Calculated properties

When hexagonal diamond Si (space group P63/mmc) is calculated with Tersoff (force field), the Hill-averaged shear modulus GH is 51.96 GPa, the Young's modulus E in the Hill approximation is 132.4 GPa, the C11 is 172.3 GPa, the C12 is 69.27 GPa, the C13 is 51.80 GPa and the C33 is 189.8 GPa. In experiments on Si (Fd-3m), the shear modulus is 64.1 GPa and the Young's modulus is 169 GPa (along cantilever length).

When ordered SrTi0.5Zr0.5Se3 (space group P4/mmm) is calculated with DFT (PBEsol), the theoretical band gap Eg is 0.00 eV.

We ran DFT (PBE) on Ni2GeSi (space group Pmn21) (+2% biaxial strain in the (010) plane) and found that its first-shell Ge bond distance (max.) is 2.801 Å and its lattice strain Δd/d0 of the (010) planes is -1.788 %.

We ran PW91 on tungsten digermanide (space group I4/mmm) (-0.75% strain applied along the [001] axis) and found that its density of states within about 0.2 eV of the Fermi energy is 0.263 states/eV per atom and its average Fermi velocity is 4.539 10⁵ m/s.

When TiSiC2 (space group P3m1) is calculated with DFT (LDA), the wavenumber of the lowest-lying optical phonon at the Brillouin zone centre (negative if imaginary) is 205.8 cm^-1.

We ran DFT (PBE) on CaAl2Si2 (space group P-3m1) (biaxially strained by +2% in the (0001) plane) and found that its wavenumber of the lowest-lying optical phonon at the Brillouin zone centre (negative if imaginary) is 107.9 cm^-1.

When copper (space group Fm-3m) is calculated with revTPSS, the density of states within about 0.2 eV of the Fermi energy is 0.292 states/eV per atom and the average Fermi velocity is 11.05 10⁵ m/s.

When ScPbPBr2 (space group P-6m2) is calculated with DFT (LDA), the theoretical minimum vertical band gap is 1.075 eV.

We ran GW (G0W0 from PBE) on tin carbide (space group P63mc) and found that its theoretical band gap Eg is 1.36 eV.

When Ta6Co7 μ phase is calculated with MACE-MPA-0 (machine-learned potential), the C44 is 66.43 GPa.

When ordered HfSn0.5Si0.5O4 (space group I-4m2) (biaxially strained by +2% in the (001) plane) is calculated with DFT (PBEsol), the mean atomic volume is 12.2 Å³/atom.

When Al3PAs2 (space group Imm2) is calculated with DFT (PBEsol) (remark: doubtful), the electron band mass is 0.31 m₀.

When K2YTe2F (space group Cmmm) is calculated with DFT (PBEsol), the ρ_calc is 4.013 g/cm^3, the mean nearest-neighbour distance is 2.808 Å, the lattice parameter a is 8.630 Å, the length of lattice vector b is 9.012 Å, the unit-cell parameter c is 4.696 Å and the average of the 8 shortest interatomic distances from the K site is 3.333 Å.

We ran DFT (r2SCAN) on Pb2BiNbO6 (space group Amm2) (biaxially strained by -2% in the (010) plane) and found that its mean atomic volume is 16.6 Å³/atom.

We ran PET-OMat-S+D3(BJ) (machine-learned potential) on ordered Cd0.75Zn0.25Se0.5Te0.5 (space group Cm) (-2% strain applied along the [001] axis) and found that its mean atomic volume is 29.7 Å³/atom.

When silver selenide (space group Fm-3m) ((001) biaxial strain, ε∥ = +2.4%, ε⊥ = 0) is calculated with PET-OMAD-S (machine-learned potential), the wavenumber of the lowest-lying optical phonon at the Brillouin zone centre (negative if imaginary) is 43.93 cm^-1.

When CuBiO2 (space group P3m1) is calculated with DFT (PBE), the wavenumber of the lowest-lying optical phonon at the Brillouin zone centre (negative if imaginary) is -160.8 cm^-1.

We ran MACE-MPA-0 (machine-learned potential) on ordered InGa0.5Al0.5O3 (space group Cm) (remark: without LO-TO splitting) and found that its highest phonon wavenumber at q = 0 (without LO–TO splitting) is 676 cm^-1.

When strontium magnesium fluoride (space group P4/mmm) is calculated with DFT (PBE) (remark: without LO-TO splitting), the highest phonon wavenumber at q = 0 (without LO–TO splitting) is 412 cm^-1.

We ran DFT (PBE) on hcp rhenium (space group P63/mmc) and found that its density of states within about 0.2 eV of the Fermi energy is 0.850 states/eV per atom and its average Fermi velocity is 5.511 10⁵ m/s.

When Ba2NiMoSe6 (space group Fm-3m) (at 6 GPa) is calculated with DFT (PBE), the density of states within about 0.2 eV of the Fermi energy is 0.741 states/eV per atom.

When ordered Zr0.5Ti0.5Nb2Si6 (space group P2) is calculated with vdW-DF-cx, the density of states within about 0.4 eV of the Fermi energy is 0.275 states/eV per atom.

When PbZrO2I2 (space group P4mm) is calculated with DFT (PBE) (remark: doubtful: it includes the strain energy of another functional's geometry), the E_form is -1.78 eV per atom.

When Sc2Ni2Sn (space group P4/mbm) (-0.75% strain applied along the [001] axis) is calculated with DFT (PBE), the lattice parameter a is 7.133 Å, the unit-cell parameter c is 3.378 Å, the ρ_calc is 6.300 g/cm^3, the mean nearest-neighbour distance is 2.632 Å, the smallest first-neighbour distance of scandium is 2.682 Å and the first-shell Sc bond distance (max.) is 2.711 Å. When unstrained Sc2Ni2Sn (P4/mbm) is measured, a = 7.093, c = 3.38 Å (diffraction).